Calculations on MgCuO2 (space group P4mm, tetragonal) (under an applied pressure of 16 GPa) with rev-vdW-DF2 yield a V/N of 9.7 Å³ per atom. Calculations on BaCaLuAsO6 (space group F-43m, cubic) with PBE yield a density of 6.606 g cm⁻³, a mean NN distance of 2.098 angstrom, an a of 8.073 angstrom and a ⟨d⟩ from the Lu site to its 6 NNs of 2.165 angstrom. Calculations on rock-salt HfC with MACE-MPA-0 (machine-learned potential) yield a V/N of 12.6 Å³ per atom. Calculations on In2Al3BN6 (space group P3m1) with PBE yield a density of 4.832 g cm⁻³, a mean NN distance of 1.874 angstrom, an a of 3.193 angstrom, a c of 15.78 angstrom and a ⟨d⟩ from the In site to its 4 NNs of 2.100 angstrom. Calculations on CdNi2P2O8 (space group Fddd) with PBE+U yield an a of 6.761 angstrom, a b lattice parameter of 12.05 angstrom and a c of 15.48 angstrom. Calculations on Pt3PdGe2Si2 (space group Pm, monoclinic) (uniaxial [100] strain of +1.6%, laterally clamped) with r²SCAN+rVV10 yield a density of electronic states g(E) within roughly 0.2 eV on either side of the Fermi level of 0.241 states/eV per atom. Calculations on an ultrathin sheet of Sn2SiGeSe8 (biaxial strain ε∥ = +1.2%) with PBE yield a strain energy Es of 2.958 meV per atom and a mean in-plane 2D stress (positive = tensile) of 0.985 N/m. Calculations on CeNiSn (space group P63/mmc, hexagonal) (under an applied pressure of 0.5 GPa) with r2SCAN yield a V/N of 21.9 Å³ per atom. When CeNiSn (Pnma) at ambient pressure is measured, the volume is 21.77 Å³/atom (diffraction). With PBEsol, we obtain for W2MoSi6 (space group C2/m) an a of 11.97 angstrom, a b lattice parameter of 4.530 angstrom, a c of 4.522 angstrom, a density of 8.715 g cm⁻³, a mean NN distance of 2.593 angstrom and a lattice angle β of the conventional cell of 100.8 deg. Calculations on Y2Zr2O5Se2 (space group I4/mmm, tetragonal) (under an applied pressure of 4 GPa) with LDA yield a calculated smallest direct gap of 1.403 eV. With SCC-DFTB (tight binding), we obtain for hcp Ag (space group P63/mmc, hexagonal) (hcp (A3) input geometry) a V/N of 19.3 Å³ per atom. Measurements on it find a volume of 17.81 Å³/atom (diffraction). Calculations on Au2ZnSiH8 (space group P3m1, trigonal) with PBE+D3(BJ) (remark: doubtful) yield a density of electronic states g(E) within roughly 0.4 eV on either side of the Fermi level of 0.145 states/eV per atom. With MACE-MPA-0 (machine-learned potential), we obtain for ordered Ge0.5Si2.5N4 (space group Pm, monoclinic) (under uniaxial strain of +2.4% in the [001] direction) a V/N of 11.0 Å³ per atom. Calculations on Li5HfNAs2 (space group P4/mmm, tetragonal) with TPSS yield a V/N of 15.1 Å³ per atom. With HSE06, we obtain for an ultrathin sheet of SnZnSSe a calculated band gap of 0.68 eV. With LDA, we obtain for zinc-blende GaP (space group F-43m) a V/N of 19.6 Å³ per atom. Measurements on it find a volume of 20.24 Å³/atom (diffraction). With PBE, we obtain for Fe5Pt3Ni2 (space group P4/mmm, tetragonal) (under uniaxial strain of +0.75% in the [100] direction) a density of electronic states g(E) within roughly 0.2 eV on either side of the Fermi level of 0.690 states/eV per atom, a degree of spin polarisation around EF of -51.63 % and a maximum site-projected spin moment of 2.912 μ_B. With r2SCAN, we obtain for beta′-AgZn (space group Pm-3m) (+1% biaxial strain in the (001) plane) a V/N of 15.6 Å³ per atom. In experiments on unstrained AgZn (Pm-3m), the volume is 15.72 Å³/atom (diffraction). Calculations on Pb2SbVO6 (space group Amm2, orthorhombic) with PBE (remark: without LO-TO splitting) yield a highest phonon wavenumber at q = 0 (without LO–TO splitting) of 818 cm-1. With GFN1-xTB (tight binding), we obtain for ordered Zr0.25Ti0.75O2 (space group Cm, monoclinic) (+2.4% equibiaxial strain in (100), other strain components zero) a hole effective mass (harmonic mean over directions) of 3.467 m₀, a strain energy Es of 10.83 meV per atom and a mean in-plane stress σ∥ (positive = tensile) of 5.937 GPa. With LAK, we obtain for B2 PdCu (space group Pm-3m) an average Fermi velocity of 4.821 10⁵ m/s. With PBE, we obtain for MgHg3S2Te2 (space group P3m1) a calculated band gap of 0.00 eV. Calculations on RbAuSe (space group Cmcm, orthorhombic) (applied [001]–[010] shear of +1.5%) with PBE yield a mean NN distance of 2.803 angstrom, a shortest bond length from Rb to its first coordination sphere of 3.509 angstrom and a maximum first-shell Rb–neighbour separation r_max of 4.319 angstrom. Calculations on Co6TiSiGe5 (space group P6mm) with MACE-MPA-0 (machine-learned potential) yield a lowest Γ-point phonon frequency excluding acoustic modes (imaginary reported as negative) of -82.36 cm-1. With MACE-MPA-0 (machine-learned potential), we obtain for Y2Sc2AlInAs6 (space group P2/m, monoclinic) a lowest Γ-point phonon frequency excluding acoustic modes (imaginary reported as negative) of 46.21 cm-1. With PBE+D3(BJ), we obtain for Al3PAs2 (space group P3m1, trigonal) an incompressibility of 77 GPa. With r2SCAN, we obtain for Al4P3As (space group Pm) a V/N of 21.1 Å³ per atom. Calculations on AgSe (space group Pnma, orthorhombic) (with the lattice vectors of AgTe) with PBE yield a hole effective mass (harmonic mean over directions) of 0.880 m₀. Calculations on MgCu2PbTe4 (space group I-4, tetragonal) with PET-MAD-S 1.6 (machine-learned potential) yield a VRH shear modulus G of 12.47 GPa, a polycrystalline Young's modulus (Hill) of 34.05 GPa, an elastic tensor component C11 of 53.24 GPa, an elastic tensor component C12 of 37.11 GPa, an elastic tensor component C13 of 37.18 GPa and an elastic tensor component C33 of 50.53 GPa. With PBEsol, we obtain for MgZnSn2O6 (space group R3) (+1.2% biaxial strain in the (0001) plane) an electron effective mass of 0.23 m₀. Calculations on Cu2GaAlTe4 (space group I-4, tetragonal) (under uniaxial strain of -1.2% in the [100] direction) with PBE yield an electron effective mass of 0.06 m₀. Calculations on SnSi2O6 (space group C222) with rigid-ion Morse (force field) yield a V/N of 16.8 Å³ per atom.